## Pd4P (space group P-42_1c, No. 114), (102)-oriented surface
r²SCAN results
WF: 5.00 eV

## α-stannous sulfide
HSE results
computed smallest direct gap: 1.48 eV
experiment: smallest direct gap = 1.3 eV (alpha-SnS, orthorhombic Pnma, single crystal, 300 K, spectroscopic ellipsometry)

## antiperovskite Mn3GaC (space group Pm-3m, No. 221)
GGA-PBEsol results
maximum on-site magnetic moment: 1.14 μB
μ_0M: 0.84 T
modulus of the electron spin polarization P(E_F): 38 %
min(E_non-FM) − E_FM: 14 meV per magnetic atom
experiment: ordered moment = 1.8 μB (cubic perovskite type, for Mn, 4.2 K, antiferromagnetic state, neutron diffraction), saturation moment per atom = 0.852 μB (cubic perovskite, ferromagnetic cubic phase)

## Ru2Os10B15 (space group Cmcm)
r²SCAN results
ΔH_f: -0.29 eV atom⁻¹

## SrY4In5 (space group P4/mmm, No. 123)
GGA-PBE results
ΔH_f: -0.49 eV atom⁻¹

## Hg2Zr5N4 (space group P-3m1, No. 164)
r²SCAN results
volume: 14.8 Å3/atom

## CaFeO3 (space group Pnma)
r2SCAN+U results
volume: 10.7 Å3/atom

## LaPt4In (space group F-43m, No. 216), (110)-oriented surface
GGA-PBE results
surface energy γ: 1.11 J m-2

## Si: silicon with 1 Cu, 1 Si and 2 H added, in charge state +1, structure ae733e
Our DFT code (PBEsol) results
net change in energy since the start: -1.19 eV

## RbK3Se4 (space group C2, No. 5)
an optimally tuned hybrid (PBE-based) results
tuned short-range exact-exchange admixture: 52.4 %
spread Ω of the Wannier function used in the optimal tuning: 4.12 Å²

## MgCu2-type lanthanum dialuminide
r²SCAN results
D_calc: 4.79 g/cc
signed distance to the hull of all other phases (positive above): -62 meV/atom
atomisation energy per atom: 4.25 eV atom⁻¹
N(E_F): 0.61 per eV per atom
experiment: density = 4.74 g/cm³ (X-ray density)

## CaLuPt2 (space group Fm-3m, No. 225)
r²SCAN results
D_calc: 12.55 g/cc
signed distance to the hull of all other phases (positive above): 43 meV/atom
atomisation energy per atom: 5.58 eV atom⁻¹
N(E_F): 0.40 per eV per atom

## C49 hafnium disilicide, (021)-oriented surface
GGA-PBE results
surface energy γ: 1.34 J m-2

## quartz-type gallium(III) arsenate
r²SCAN results
D_calc: 4.20 g/cc
atomisation energy per atom: 4.45 eV atom⁻¹
experiment: density = 4.2 g/cm³ (hexagonal, calculated from X-ray cell)

## TbRu2Ge2 (space group I4/mmm, No. 139)
r²SCAN results
remark: 4f levels left out
computed energy band gap: 0.00 eV

## YBr3 (space group R-3)
HSE results
computed smallest direct gap: 5.30 eV

## 650 °C-annealed MoSe2 with a MoTe2 content of 50% and niobium doping of 10^15.3 cm⁻³ (growth conditions: 675 °C, anion share 0.6, 10^−0.5 bar hydrogen)
VASP (PBEsol with hybrid band edges) results
remark: in holes, at the solubility limit
log10 of the doping limit per cubic centimeter: 20.90

## YGeBr (space group P4/nmm, No. 129)
r²SCAN results
D_calc: 5.44 g/cc
signed distance to the hull of all other phases (positive above): 100 meV/atom
atomisation energy per atom: 4.43 eV atom⁻¹
N(E_F): 0.23 per eV per atom

## IrPtSi (space group Pnma, No. 62)
r²SCAN results
D_calc: 15.39 g/cc
signed distance to the hull of all other phases (positive above): -73 meV/atom
atomisation energy per atom: 6.57 eV atom⁻¹
N(E_F): 0.27 per eV per atom

## CsAlSe2 (space group C2/c, No. 15)
DD-RSH-CAM with spin-orbit coupling results
computed DD-RSH-CAM direct–fundamental gap difference E_g,dir − E_g: 0.02 eV

## SrGa4 (space group I4/mmm)
GGA-PBE results
total magnetic moment per atom: 0.00 μB/atom

## HfO2: polar orthorhombic HfO2 with 1 H added, in charge state +1, structure 107a22
Our DFT code (PBEsol) results
net change in energy since the start: -0.67 eV

## TiSe3 (space group P21/m)
r2SCAN+rVV10 results
computed energy band gap: 0.18 eV

## BMe2Cl, 100 °C
B3LYP-D3(BJ) results
surface reaction energy on oxide: -0.49 eV

## Mg-doped (10^15.8 cm⁻³) GaN alloyed with 20% AlN and grown at 1250 °C with an anion share of 0.9
HSE (33% exact exchange) results
acceptor level measured from the valence-band edge: 0.551 eV

## TlGeS (space group P-3m1)
r2SCAN+rVV10 results
total magnetic moment per atom: 0.00 μB/atom

## dissolved hydrogen in copper containing 200 parts per million yttrium at 300 °C
PBE with harmonic solubility and trapping results
common logarithm of the apparent Sieverts' law solubility coefficient in mol/(m³ √Pa): -4.45

## SnGeO2 (space group P-1, No. 2)
HSE results
computed smallest direct gap: 2.23 eV

## OV⁰ (Ge+Ge+Ge cap) in 3C-SiC at strain ε = (+0.3, +0.3, +1.2)%
ΔSCF r2SCAN results
zero-phonon energy E_ZPL: 1.110 eV

## NaMoO2(PO4) (space group Fddd, No. 70), compare: structure
RPBE against the same structure results
E − E_ref (RPBE, ref: lower-energy structure in the trial report): 11 meV/atom

## AlB2-type ScB2 (space group P6/mmm), (10-11) surface
GGA-PBE results
surface energy γ: 2.34 J m-2

## BaAlSi (space group P4/nmm), (001) surface
GGA-PBE results
WF: 2.21 eV